First-principles data

r²SCAN+rVV10 gives Cs2SbCl6 [I41/amd] a V/N of 30.5 Å³ per atom.
r²SCAN predicts that CaRuCu [Imma] has a V/N of 17.1 Å³ per atom.
r²SCAN+rVV10 predicts that C12H13CdCl2N5 [P-1] has a V/N of 10.5 Å³ per atom.
r²SCAN gives YbIn2P2 [R-3m] a V/N of 24.3 Å³ per atom.
r²SCAN+rVV10 predicts that YAtCl2 [C2/m] has a V/N of 35.2 Å³ per atom.
When MoO2 (P21/c) is measured, the volume is 10.83 Å³/atom (diffraction). r²SCAN+U gives molybdenum dioxide [Pnma] a V/N of 11.9 Å³ per atom.
r²SCAN predicts that VCo4Ga5 [P4/mmm] has a V/N of 12.2 Å³ per atom.
r²SCAN+U gives vanadium(III) oxyfluoride [P2/m] a V/N of 11.0 Å³ per atom.
r²SCAN+rVV10 gives CsSr2Cl5 [Immm] a V/N of 30.6 Å³ per atom.
When C8H6N2S6 (P21/c) is measured, the volume is 13.60 Å³/atom (150 K, diffraction). r²SCAN+rVV10 gives C8H6N2S6 [P21/c] a V/N of 13.2 Å³ per atom.
r²SCAN gives Y3Pt4Si2 [C2/m] a V/N of 19.3 Å³ per atom.
r²SCAN gives Pd5PtCu6 [C2/m] a V/N of 13.4 Å³ per atom.